PBEsol predicts that YGaO2S (P4mm) has a heat of formation of -2.4 eV/atom.

HSE06 predicts that intermetallic Sc4IrAu (P4/mmm, No. 123) has a volume of 21 Å³ per atom.

PBEsol gives intermetallic PdCoIn2 (Fm-3m, No. 225) a net magnetization of 0.2 μ_B/atom.

PBEsol predicts that MgLu2O4 (Imma) has a lowest zone-center optical phonon frequency (negative if imaginary) of 84.77 1/cm, an average electronic part of the relative permittivity of 3.966, an average lattice thermal conductivity at room temperature of 8.792 W m-1 K-1, a mean κ_lat of the monoisotopic crystal at room temperature of 8.805 W m-1 K-1 and a static refractive index n(0) averaged over directions of 1.992.

r²SCAN predicts that YCuP (yttrium copper phosphide) (P-62m, No. 189) has a ρ_calc of 5.868 g/cm3, a mean nearest-neighbour distance of 2.630 Å, an a of 6.827 Å, a c-axis length of 3.859 Å and a mean distance d_avg of the 12 nearest atoms from the Cu site of 2.869 Å.

LDA predicts that intermetallic BaAg3In (I4mm, No. 107) has a density of states within about 0.2 eV of the Fermi energy of 0.440 states/eV per atom.

r²SCAN predicts that intermetallic TiCrRu6 (P4/mmm, No. 123) has a density of states within about 0.4 eV of the Fermi energy of 1.052 states/eV per atom and an ω_max(Γ) of the simulation cell of 237.3 1/cm.

CAM-B3LYP predicts that InGa3AlAs2Sb3 (Cm) (at 4.5 GPa) has a computed E_g (direct) of 3.941 eV.

WC predicts that MgCd2As2 (P-3m1) has a bulk modulus B_0 of 62 GPa.

r²SCAN predicts that Rb2PdOSe (Imm2) (+5.4% shear strain between [010] and [001]) has a computed E_g (direct) of 1.682 eV.

HSE06 gives Ga2In2S5Se (C2, No. 5) (-4.5% uniaxial strain along [100], other dimensions held) a mean nearest-neighbour distance of 2.436 Å, a shortest In–neighbor distance in the first coordination shell of 2.476 Å and a longest In–X distance (X = first-shell neighbor) of 2.779 Å.

PET-OMAD-S (machine-learned potential) predicts that intermetallic Ti3Zn (Pm-3n, No. 223) has a heat of formation of -0.1 eV/atom.

HSE06 gives intermetallic Mo2W5 (R-3m, No. 166) a volume of 16 Å³ per atom.

PBEsol predicts that BiGe2O10Sb3 (P1, No. 1) has a static k value of 25.

PBEsol predicts that VMoNbC3 (vanadium molybdenum niobium carbide) (Imm2, No. 44) has a bulk modulus B_0 of 332 GPa.

PBEsol predicts that Ga2AlPAs2 (P3m1) has a lowest zone-center optical phonon frequency (negative if imaginary) of 56.79 1/cm, an average lattice thermal conductivity at room temperature of 30.77 W m-1 K-1, a lattice thermal conductivity perpendicular to the c axis at room temperature of 33.38 W m-1 K-1, a c-axis κ_lat at room temperature of 25.55 W m-1 K-1 and a mean κ_lat of the monoisotopic crystal at room temperature of 31.22 W m-1 K-1.

PET-MAD-S 1.6 (machine-learned potential) predicts that Na2PdH6 (sodium palladium hydride) (Fm-3m, No. 225) (+2% uniaxial strain along [001]) has a volume of 11 Å³ per atom.

WC gives intermetallic MgIrRhAl (F-43m, No. 216) a density of states within about 0.2 eV of the Fermi energy of 0.263 states/eV per atom and a Fermi-surface average of v_F of 9.429 10⁵ m/s.

PBEsol+D3(BJ) predicts that Al3B2NP4 (R3m, No. 160) (remark: doubtful: it includes the strain energy of another functional's geometry) has a heat of formation of -0.4 eV/atom.

PBEsol+SOC predicts that intermetallic InGa (Fd-3m, No. 227) has a computed bandgap of 0.0 eV.

r²SCAN predicts that iron(III) tantalate (FeTaO4) (I-4m2, No. 119) has a net magnetization of 0.0 μ_B/atom.

r²SCAN gives Rb2CaCdF6 (rubidium calcium cadmium fluoride) (Fm-3m, No. 225) (remark: without LO-TO splitting) a highest Γ-point phonon frequency of 497 1/cm.

LDA gives SeTe7Zn8 (P3m1, No. 156) (remark: doubtful: it includes the strain energy of another functional's geometry) a heat of formation of -0.3 eV/atom.

HSE06 predicts that Cd6S5Te (P3m1, No. 156) has a computed bandgap of 0.7 eV.

PBEsol gives intermetallic MgWRh2 (P4/mmm, No. 123) an elastic stiffness constant C13 of 127.4 GPa, an elastic stiffness constant C33 of 221.7 GPa, an elastic stiffness constant C44 of 124.9 GPa, an isotropic Poisson ratio (VRH) of 0.260, a polycrystalline P-wave velocity of 5.189 km/s and a polycrystalline transverse sound velocity of 2.957 km/s.

EAM (force field) gives intermetallic TaPt5 (C2/m, No. 12) (+1.5% biaxial strain in the (001) plane) (remark: without LO-TO splitting) a highest Γ-point phonon frequency of 158 1/cm.

rVV10 predicts that Hf2Pt2Se7Te (P3m1) has a lowest zone-center optical phonon frequency (negative if imaginary) of 17.00 1/cm.

r²SCAN predicts that K2LiNaSSe (Pmm2, No. 25) (+0.5% biaxial strain in the (100) plane) has a computed E_g (direct) of 3.108 eV.

In experiments on unstrained ZnSe (F-43m), the thermal conductivity is 0.19 W/(cm K) (298 K). r²SCAN predicts that zinc-blende ZnSe (F-43m) (+3% uniaxial strain along [111]) (remark: doubtful: two programs disagree under PBEsol) has a lattice thermal conductivity perpendicular to the c axis at room temperature of 15.67 W m-1 K-1.

MACE-MPA-0 (machine-learned potential) predicts that intermetallic Y3PtNi2 (P4/mmm, No. 123) (remark: without LO-TO splitting) has a highest Γ-point phonon frequency of 149 1/cm.

Experimentally, SrP (P-62m) has a volume of 28.14 Å³/atom (diffraction). HSE06 gives SrP (strontium phosphide) (C2/m, No. 12) a volume of 32 Å³ per atom.

SCAN+rVV10 predicts that CaMnO8Se2 (C2/m, No. 12) (on the lattice of CaMnS2O8) has a largest single-site spin moment (m_max) of 4.501 μ_B.